crystal & symmetry & system & measured & functional & remark & result \\
\hline
body-centered cubic W & - & point defect Ti$_{W}$, 1 of 32 replaced & - & DFT (PBE) & - & ΔE$_{sub}$ -0.77 eV \\
w-BN & P6$_{3}$mc, #186 & (11-20) slab, slab thickness = 6.4 Å & - & DFT (PBEsol) & - & surface energy 2.58 J/m^2 \\
LiFeP & P4/nmm & Cl substituting for P, 1 in 8 & - & DFT (PBEsol) & - & cell parameter a 3.673 angstrom; unit-cell parameter c 5.825 angstrom; average nearest-neighbor distance at the 4-coordinate dopant site 2.167 angstrom; relative change in volume per atom 0.001 % \\
NiPS$_{3}$ & C2/m, #12 & - & ordered moment 1.05 μB (monoclinic layered honeycomb, for Ni, quoted from earlier experiment) & r2SCAN+rVV10 & not the ground state & maximum local spin moment 1.402 μ_B \\
InPb & C2/m, #12 & (010) slab, slab thickness = 6.9 Å & - & SevenNet-0 (machine-learned potential) & - & surface energy 0.22 J/m^2 \\
HfSnSe4 & P2/m & sheet, 1 layer & - & rev-vdW-DF2 & - & E$_{vac}$ − E$_{F}$ 6.02 eV \\
orthorhombic CdSnO$_{3}$ & - & (001) slab, slab thickness = 5.6 Å & - & DFT (PBE) & - & IP 6.25 eV \\
As$_{4}$S$_{3}$Se$_{3}$ & - & two-dimensional crystal & - & DFT (r2SCAN) & - & theoretical bandgap 1.03 eV \\
BiSbS$_{3}$ & C2/m, #12 & two-dimensional crystal, 2-layer & - & PBE+D3(BJ) & - & mean NN distance 2.710 angstrom; distance between the outermost atomic planes 15.73 angstrom; mean layer spacing 9.144 angstrom \\
fluorite-type SrCl$_{2}$ & - & point defect Ba$_{Sr}$, 1 of 8 replaced & - & DFT (r2SCAN) & - & cell parameter a 7.040 angstrom; average nearest-neighbor distance at the 8-coordinate dopant site 3.126 angstrom; relative change in volume per atom 1.867 % \\
L11 CoPt & - & (11-20) slab, slab thickness = 8.0 Å & - & CHGNet 0.3.0 (machine-learned potential) & - & surface energy 1.31 J/m^2 \\
GeSi$_{3}$ & R3m, #160 & (11-20) slab, H-passivated thin film, t = 11.6 Å & - & DFT-LDA & - & IP 4.67 eV \\